First-principles data

* CdClI [C2/m]: optB88-vdW volume 29.6 A^3/atom
* K2NiF4-type Ca₂GeO₄ [I4/mmm], [110] axis strained uniaxially by +1.5%: TPSS volume 12.1 A^3/atom; vs experimental value: unstrained Ca2GeO4 (Pnma): volume 14.46 Å³/atom (295 K, diffraction)
* GdH₃ [P6₃/mmc], ε_biax = -2% in the (0001) plane: PET-OMat-S (machine-learned potential) volume 9.7 A^3/atom; vs experimental value: unstrained GdH3 (P-3c1): volume 10.13 Å³/atom (diffraction)
* LiHfRhSn [F4̄3m]: DFT-r2SCAN volume 16.5 A^3/atom
* ZrNi₃Si₂ [C2/m]: DFT-PBEsol volume 12.8 A^3/atom
* Co3Ir3Al5Ge [Cmm2]: DFT-PBEsol volume 12.5 A^3/atom
* CoAg₃Au₃In₅ [P3m1]: DFT-PBEsol volume 20.9 A^3/atom
* Fe₄CoPd₂Ni [I4/mmm], ε_biax = +1.2% in the (001) plane: DFT (LDA) volume 11.7 A^3/atom